DFT results

- hexagonal Ta2N in P-31m: PET-OMAD-S (machine-learned potential) volume 13.1 Å³/atom
- VSn2O6 in C2/m: GGA-PBEsol volume 11.8 Å³/atom
- CdI2-type SiS2: PET-OMat-S+D3(BJ) (machine-learned potential) volume 18.0 Å³/atom [experimental value: SiS2 (I-42d): volume 21.34 Å³/atom (diffraction)]
- Ti2CrZn in P4/mmm: GGA-PBEsol volume 14.2 Å³/atom
- Ta2NbVS10 in Pm: r2SCAN+D3(BJ)+SOC volume 26.9 Å³/atom
- VRu2Zn in Immm: HSE volume 13.1 Å³/atom
- TiW5Cu2 in P-4m2: EAM (force field) volume 15.8 Å³/atom
- fluorite-type RaF2: r²SCAN volume 21.8 Å³/atom [experimental value: volume 21.65 Å³/atom (diffraction)]
- MnPd4Cu4 in I4/mmm: GGA-PBEsol volume 13.0 Å³/atom
- Ba2CaReO6 in I4/m: PET-OMAD-S (machine-learned potential) volume 14.4 Å³/atom [experimental value: volume 14.56 Å³/atom (diffraction)]
- TeS in C2: rVV10 (remark: doubtful: it relaxed to a cell whose proportions differ from the given one's by over 8%) volume 29.2 Å³/atom
- ordered Y2Au3Si0.5Ge0.5 in Fmm2: GGA-PBEsol volume 20.4 Å³/atom
- Ta2Ni3Rh in Amm2: vdW-DF2 volume 14.7 Å³/atom
- LaRuIrP2 in P4/nmm: PET-OMAD-S (machine-learned potential) volume 16.7 Å³/atom
- W in Pm-3n: PET-MAD-S 1.6 (machine-learned potential) volume 16.2 Å³/atom [experimental value: volume 16.42 Å³/atom (diffraction)]
- LaIrPdGa2 in P4/nmm: PET-OMAD-S (machine-learned potential) (remark: doubtful: it relaxed to a cell whose proportions differ from the given one's by over 8%) volume 18.8 Å³/atom
- Zr3Ti3CoSeS in P-6: GGA-PBEsol volume 16.2 Å³/atom
- Ta2Nb2Ru in C2/m: GGA-PBEsol volume 16.6 Å³/atom
- ordered Li2TlI0.5Cl2.5 in I-42m: HISS volume 25.1 Å³/atom
- Ag3Al2GaS6 in P31m: optB86b-vdW volume 18.5 Å³/atom
- ordered Ba0.5Sr0.5Ga3Al0.25In0.75 in I4mm: PET-OMat-S (machine-learned potential) volume 24.3 Å³/atom
- ErPtSb in F-43m: GGA-PBEsol volume 23.1 Å³/atom
- MgLa2SnO6 in R-3: r²SCAN volume 12.9 Å³/atom
- Te2O3F2 in P-1: PET-OMAD-S+D3(BJ) (machine-learned potential) volume 13.4 Å³/atom
- Zr4AgAu3Zn8 in Imm2: GGA-PBEsol volume 16.5 Å³/atom
- MgSnP in R-3m: r2SCAN+SOC volume 26.4 Å³/atom
- Hf2TiSi2 in P4/mbm: optB88-vdW volume 17.3 Å³/atom
- KLi2As in Pmmn: MACE-MPA-0 (machine-learned potential) volume 23.9 Å³/atom
- NaTl2AlF6 in Fm-3m: r2SCAN+rVV10 volume 14.0 Å³/atom
- Mg2PtAl in P63/mmc: r²SCAN volume 17.6 Å³/atom
- ordered Hg0.2Zn0.8Se0.2Te0.8 in R3m: HSE volume 29.0 Å³/atom
- AlCoNiAg in Pmmm: EAM (force field) (remark: doubtful: it relaxed to a cell whose proportions differ from the given one's by over 8%) volume 14.3 Å³/atom